Task: estimate the HSE06+D3(BJ) result for triclinic C4H10Br2CuN10 (space group P-1).
Answer: calculated bandgap 3.02 eV

Task: estimate the M06-HF result for cubic ordered Sc0.25Al0.75N (space group P-43m).
Answer: median photon energy of the optical transitions 14.50 eV

Q: What does DFT-PBEsol give for rhombohedral Li3AuS2 (space group R32) (remark: doubtful)?
A: The mean atomic volume is 21.7 Å³ per atom.
In experiments on Li3AuS2 (Ibam), the volume is 17.04 Å³/atom (153 K, diffraction).

Q: What does DFT-PBEsol give for monoclinic BiSbTe2O7 (space group C2/c)?
A: The mean atomic volume is 15.7 Å³ per atom.

Task: estimate the vdW-DF result for trigonal ordered SnW0.5Mo0.5Te4 (space group P3m1).
Answer: N(E) within ~0.4 eV of E_F 0.381 states/eV per atom

Task: estimate the PBEsol+SOC result for hexagonal ZrCoGe (space group P63/mmc).
Answer: calculated bandgap 0.00 eV

Q: What does MS1 give for Ni2CuSn (space group P4/mmm)?
A: The mean atomic volume is 12.8 Å³ per atom.
In experiments on Ni2CuSn (Fm-3m), the volume is 13.05 Å³/atom (diffraction).

Q: What does HSE06+D3 give for MoF6 (space group P-31m) (at 0.5 GPa)?
A: The calculated minimum direct band gap is 6.078 eV.

Task: estimate the HSE06+D3(BJ) result for monoclinic HfZrPtS3Se3 (space group Cm).
Answer: absorption edge at α = 10 μm⁻¹ 1.882 eV, optical reflectivity at a wavelength of 589 nm 38.16 %, real part of the complex refractive index at 589 nm 4.014, real part of the complex refractive index at 193 nm 2.112 and 193 nm extinction coefficient 1.894

Q: What does DFT-PBEsol give for monoclinic Fe3Ir5CoNi (space group Pm)?
A: The density is 16.71 g/cm3, the mean distance to the closest neighbouring atom is 2.558 Å, the unit-cell parameter a is 5.897 Å, the b is 3.554 Å, the cell length c is 5.908 Å and the lattice parameter β (conventional cell) is 90.11 °.

Q: What does rVV10 give for orthorhombic CFN (space group Pmmn) (remark: doubtful)?
A: The unit-cell parameter a is 4.268 Å.

Task: estimate the vdW-DF2 result for trigonal InGeTe3 (space group P-31m).
Answer: calculated bandgap 0.28 eV

Q: What does r2SCAN+D3(BJ) give for triclinic C12H12Cl4AuN2 (space group P-1)?
A: The mean atomic volume is 11.6 Å³ per atom.

Q: What does DFT-HSE06 give for tetragonal Mo4Al (space group I4/m)?
A: The elastic constant C33 is 418.7 GPa, the elastic constant C44 is 134.4 GPa, the Hill-averaged Poisson ratio is 0.279, the polycrystalline P-wave velocity is 6.789 km s⁻¹, the polycrystalline transverse sound velocity is 3.756 km s⁻¹ and the θ_D from the mean sound velocity is 502.8 K.

Task: estimate the SCAN result for rhombohedral Pb2CdSnS4 (space group R-3m).
Answer: calculated minimum direct band gap 0.611 eV

Task: estimate the r2SCAN+rVV10 result for monoclinic PtTaF6 (space group C2/m) (-1.2% (100) biaxial strain).
Answer: unit-cell parameter a 8.301 Å, b 5.975 Å, cell length c 4.885 Å, density 7.076 g/cm3, mean distance to the closest neighbouring atom 1.947 Å and minimum first-shell distance around Pt 2.164 Å